According to r2SCAN meta-GGA, Ti6GaSb (P-6m2) (at 7.5 GPa) has a relative volume change of -5.097 %.
At the HSE06@PBE level, monoclinic germanium dioxide (GeO2) (Cc) ((001) biaxial strain, ε = -0.75%) shows a computed min. direct gap of 5.222 eV. When unstrained GeO2 (rutile, P42/mnm) is measured, the band gap is 4.68 eV (10 K, optical absorption).
At the HSE06@PBE level, monoclinic W2Mo2STe7 (Pm) (under uniaxial strain of -2% in the [100] direction) shows a computed energy band gap of 1.18 eV.
At the PBE+U level, orthorhombic Eu2Ir4AlSi4 (Cmcm) shows a largest on-site spin moment of 6.720 μB.
At the DFT (PBEsol) level, trigonal zinc germanium nitride (ZnGeN2) (P3m1) shows a Voigt–Reuss–Hill shear modulus of 80.12 GPa, an E_Hill of 206.2 GPa, a C11 of 272.9 GPa, a C12 of 118.2 GPa, a C13 of 82.07 GPa and a C33 of 339.2 GPa.
According to DFT (PBEsol), an isolated sheet of TiSnTaS6 (+1.2% in-plane biaxial strain) has a DOS near EF (about ±0.2 eV) of 0.193 states/eV per atom, an E_strain of 2.468 meV atom⁻¹ and an average in-plane stress (tensile positive) of 0.982 N/m.
According to DFT (PBEsol), MgFeO2 (R-3m) has a volume per atom of 9.5 Å³ per atom.
According to DFT (PBE), tetragonal TiTa2Nb2Ru5 (P4/mmm) ((001) biaxial strain, ε = +3%) has a volume per atom of 16.0 Å³ per atom.
According to MACE-MPA-0 (machine-learned potential), Pb5C3Ge2 (P3m1) (at 3 GPa) has a volume per atom of 22.3 Å³ per atom.
According to DFT (PBEsol), monoclinic SnSiSe4 (C2) ((010) biaxial strain, ε = -4.5%) has an electron effective mass m* of 0.30 m₀.
At the MACE-MPA-0+D3(BJ) (machine-learned potential) level, monoclinic cadmium metastannate (CdSnO3) (C2/m) shows an incompressibility of 91 GPa. As measured, CdSnO3 (phase not stated) has a bulk modulus of 185 GPa.
At the SevenNet-0+D3(BJ) (machine-learned potential) level, BC2N (Pmm2) shows a lowest zone-center optical phonon frequency (negative if imaginary) of 613.7 cm⁻¹.
At the PET-OMat-S (machine-learned potential) level, trigonal Ga3AlN4 (P3m1) ((10-10) biaxial strain, ε = +1.2%) shows an E_strain of 3.792 meV atom⁻¹ and a mean in-plane normal stress in the tension-positive convention of 4.381 GPa.
At the DFT (PBE) level, rhombohedral Ga3AlO6 (R3) ((0001) biaxial strain, ε = +3%) shows a lattice strain Δd/d0 of the (0001) planes of -1.843 %.
According to r2SCAN meta-GGA, orthorhombic Hf2SnGeO8 (Cmmm) ((010) biaxial strain, ε = +1.5%) has a volume per atom of 11.9 Å³ per atom.
At the DFT-LDA level, trigonal Co2Ni2SiGe (P3m1) shows a computed energy band gap of 0.00 eV.
According to DFT-LDA, trigonal VPt2Se6 (P-3m1) (in the unit cell of VSn2Se6) has a DOS near EF (about ±0.2 eV) of 0.354 states/eV per atom, a spin polarization near the Fermi level of 81.46 % and a largest on-site spin moment of 1.469 μB.
At the DFT (PBEsol) level, cubic NaKGeF6 (F-43m) shows a lowest zone-center optical phonon frequency (negative if imaginary) of 31.38 cm⁻¹.
At the DFT-LDA level, rhombohedral CdAl (R-3m) (remark: doubtful) shows an average vF of 14.84 10⁵ m/s.
At the r²SCAN+rVV10 level, tetragonal molybdenum monoarsenide (MoAs) (I4_1md) ((001) biaxial strain, ε = -1%) shows a DOS near EF (about ±0.2 eV) of 0.659 states/eV per atom and an average vF of 3.525 10⁵ m/s.
At the revPBE level, antiperovskite Co3InN shows a formation energy per atom of 0.05 eV/atom.
At the r²SCAN+rVV10 level, ZrMoS4 (P-6m2) (remark: doubtful) shows a DOS near EF (about ±0.2 eV) of 0.152 states/eV per atom.
At the rVV10 level, monoclinic Sn4Ge2Se3Te3 (P2/m) (pressurized to 8 GPa) shows a computed energy band gap of 0.00 eV.
At the rVV10 level, monoclinic GaB2N2Sb (Cm) shows a formation energy per atom of -0.19 eV/atom.